Within DFT-PBE, ilmenite FeTiO3 in R-3 is found to have a density of states N(E) averaged over approximately E_F ± 0.2 eV of 0.433 states/eV per atom, a spin polarisation near the Fermi level of -100 % and a largest local magnetic moment (spin contribution) of 3.524 μ_B. Measurements on it find an ordered moment of 4 μB (for Fe, approximate, neutron diffraction).
MgScAlO4 in R3m (+1% biaxial strain in the (0001) plane) was studied in MACE-MPA-0 (machine-learned potential), where its atomic volume equals 11.2 Å³/atom.
Within SCAN, tetragonal CsO2 in I4/mmm (-1% biaxial strain parallel to (001)) is found to have an atomic volume of 22.4 Å³/atom. As measured, unstrained CsO2 (I4/mmm) has a volume of 24.55 Å³/atom (diffraction).
Bi7AsSe4 in P3m1 (strained +1.5% in shear between [1-100] and [0001]) was studied in PBE+D4, where its density of states N(E) averaged over approximately E_F ± 0.4 eV equals 0.377 states/eV per atom.
TiS2 in P-3m1 ((0001) plane strained biaxially by +3%, remaining dimensions unchanged) was studied in PBE+D3(BJ), where its lowest optical-branch frequency at the BZ center (negative for an imaginary mode) equals 131.1 cm-1.
Within MACE-MPA-0 (machine-learned potential), Cu5NiSn2 in Pmm2 is found to have an arithmetic mean of the Voigt and Reuss shear moduli of 39.52 GPa and a polycrystalline Young's modulus (Hill) of 106.6 GPa.
Within DFT-PBE, LuFe10Si2 in Immm is found to have a unit-cell edge length a of 4.734 Å, a b of 8.236 Å and a unit-cell edge length c of 8.296 Å.
Within MACE-MPA-0 (machine-learned potential), Sc5Al2N7 in R-3m is found to have a lowest optical-branch frequency at the BZ center (negative for an imaginary mode) of 90.91 cm-1.
Within PET-OMat-S (machine-learned potential), Ti2Ni2GeSi in P21/m (+1% biaxial strain in the (010) plane, other dimensions held) is found to have an energy relative to the unstrained structure of 2.916 meV/atom and an average in-plane stress (tensile positive) of 3.373 GPa.
Within DFT-PBE, Na3BiSe3 in P2_13 is found to have a crystal density of 4.644 g/cm³, a mean NN distance of 2.870 Å, a unit-cell edge length a of 9.031 Å and a mean distance between the bismuth site and the 3 closest atoms of 2.736 Å.
Within revTPSS, a sheet of Bi2Te3 is found to have an electron affinity χ of 4.37 eV.
Within DFT-PBE, ordered PtGe0.5Si0.5 in P2_1/m (remark: doubtful: it includes the strain energy of another functional's geometry) is found to have a ΔH_f of -0.56 eV atom⁻¹.
WO3 in Cmcm (+2.4% biaxial strain parallel to (010)) was studied in vdW-DF-cx (remark: doubtful), where its direction-averaged hole mass m_h (harmonic mean) equals 1.642 m₀.
Within DFT (LDA), ZnSc2SiO6 in I4/m (at 4 GPa) is found to have a calculated lowest direct band-gap energy E_dir of 2.152 eV.
Within PBE0@PBE, a sheet of WSSe is found to have a calculated lowest direct band-gap energy E_dir of 2.869 eV.
Within PET-OMat-S (machine-learned potential), AuCu5Sn6 in C2/m (remark: without LO-TO splitting) is found to have a maximum zone-center phonon frequency (no LO-TO splitting) of 205 cm-1.